L12 PtCu3 ([001] axis strained uniaxially by -1.2%) was studied in LDA, where its mean density of states in a window of roughly ±0.2 eV centred on EF equals 0.456 states/eV per atom, its mean carrier speed at the Fermi energy equals 5.059 10⁵ m/s and its strain energy equals 0.822 meV per atom.
Within PBE, tetragonal Pd2 Si2 Y1 [I4/mmm, no. 139] is found to have a mean density of states in a window of roughly ±0.2 eV centred on EF of 0.493 states/eV per atom.
bct indium (+0.5% biaxial strain parallel to (110)) was studied in r2SCAN, where its mean density of states in a window of roughly ±0.2 eV centred on EF equals 0.418 states/eV per atom, its mean carrier speed at the Fermi energy equals 15.89 10⁵ m/s, its ħω_p (directional average) equals 10.79 eV, its direction-averaged ρλ equals 7.141 10⁻¹⁶ Ω m² and its average in-plane normal stress (+ tensile, − compressive) equals 0.041 GPa. In experiments on unstrained In (I4/mmm), the plasma energy is 10.9 eV (unrestricted Drude plus two-Lorentz fit).
Within r2SCAN+D4, hexagonal beryllium (Be) [P63/mmc, no. 194] (pressurized to 4.5 GPa) is found to have a mean density of states in a window of roughly ±0.2 eV centred on EF of 0.054 states/eV per atom.
Within rVV10, hexagonal N3 Ta2 W1 [P-6, no. 174] (same cell size and shape as Ta2NbN3) is found to have a mean density of states in a window of roughly ±0.2 eV centred on EF of 0.408 states/eV per atom.
C15 LaRh2 was studied in PBE, where its mean density of states in a window of roughly ±0.2 eV centred on EF equals 0.532 states/eV per atom.
alpha-calcium was studied in PBEsol, where its mean density of states in a window of roughly ±0.2 eV centred on EF equals 1.291 states/eV per atom, its mean carrier speed at the Fermi energy equals 3.661 10⁵ m/s, its modulus of rigidity (Hill average) equals 8.06 GPa, its Hill Young's modulus EH equals 21.04 GPa, its elastic stiffness c11 equals 22.80 GPa and its elastic stiffness c12 equals 15.60 GPa. Experiment gives Ca (Fm-3m) a shear modulus of 7.9 GPa (α (A1), 298 K), a Young's modulus of 20.7 GPa (FCC, 298 K), a C11 of 22.8 GPa (single crystal) and a C12 of 18.2 GPa.
A7 antimony was studied in r2SCAN (remark: doubtful: the k-mesh, or the interpolation on it, may be too coarse), where its mean density of states in a window of roughly ±0.2 eV centred on EF equals 0.066 states/eV per atom.